SnSSe (P3m1), atomically thin sheet, 1 monolayer by BLYP+D3 (remark: doubtful) => VBM depth below vacuum 5.94 eV
3R-moly disulfide, atomically thin sheet, layer count 3 by HSE06@PBE (remark: doubtful: the step to a band edge, which was taken from another method's bands, may not hold here) => VBM depth below vacuum 5.34 eV [experiment: MoS2 (2H monolayer, P63/mmc): ionisation energy 6.02 eV (monolayer, UPS)]
Y₂ScGaN₄(112̄0) slab (R3m), thickness t = 4.9 Å by DFT (r2SCAN) => VBM depth below vacuum 3.45 eV
InGaSSe (P3m1), atomically thin sheet, layer count 3 by DFT (LDA) => VBM depth below vacuum 5.87 eV
Sn3PbO4, neutral Pb vacancy in a sheet, 32-atom cell by HSE06@PBE (remark: doubtful) => VBM depth below vacuum 5.76 eV
zinc-blende indium mononitride(110) slab, thickness t = 7.1 Å by DFT (LDA) => VBM depth below vacuum 5.63 eV
Zn2PI (R3m), (11-20) surface, 6.0 Å film by revPBE => VBM depth below vacuum 5.44 eV
In₂S₂Se(100) slab (C2), thickness t = 19.8 Å by rVV10 => VBM depth below vacuum 6.04 eV
zinc-blende gallium mononitride(110) slab (F4̄3m), thickness t = 6.4 Å by LAK => VBM depth below vacuum 6.03 eV [experiment: GaN (P63mc): ionisation energy 7.5 eV (p-type; sum of electron affinity and band gap)]
MgZnO₂(112̄0) slab (R3̄m), thickness t = 6.1 Å by DFT (LDA) => VBM depth below vacuum 5.26 eV
rock-salt MgS (Fm-3m), (110) surface, 9.2 Å film by PBE+D3(BJ) => VBM depth below vacuum 5.11 eV
HfSn2S5Se, sheet by DFT (PBEsol) => VBM depth below vacuum 6.11 eV